Compound  Space group  System  Method  Remark  Theoretical VBM–CBM gap [eV]  measured
B₆Pr  Pm-3m, cubic  -  r2SCAN0  4f levels left out  0.00  -
skutterudite As₃Co  -  -  HSE06+D3  -  0.52  band gap 0.18 eV (skutterudite, polycrystal, hot-pressed, resistivity)
La4InSbS9  P41212  -  r2SCANh  -  3.27  optical gap 2.07 eV
diamond (C)  -  -  r2SCAN-L  -  4.26  band gap 5.5 eV (diamond, 298 K)
LiO₈V₃  P2₁/m, monoclinic  -  vdW-DF2  -  1.45  -
wurtz-stannite AgCd₂GaS₄  -  geometry: r2SCAN  CAM-B3LYP  -  4.85  band gap 2.15 eV (300 K)
CsCl-type ITl  -  -  r2SCAN+D4  -  2.08  ITl (Cmcm): band gap 2.8 eV
Ag₃O₄P  P-43n, cubic  -  HSE06  -  1.77  -
kyawthuite (BiO₄Sb)  C2/c, monoclinic  -  PBE0  -  5.02  -
CsO₁₂Se₂Ta₃  P-3m1, trigonal  geometry: r2SCAN  DD-r2SCANH with spin-orbit coupling  -  5.28  -
1T-PtS₂  -  -  r2SCANh  -  1.89  band gap 0.95 eV
Hg₃Se₄Tl₂  C2/c, monoclinic  -  PBE0  -  2.67  optical gap 1.57 eV (at an unstated temperature)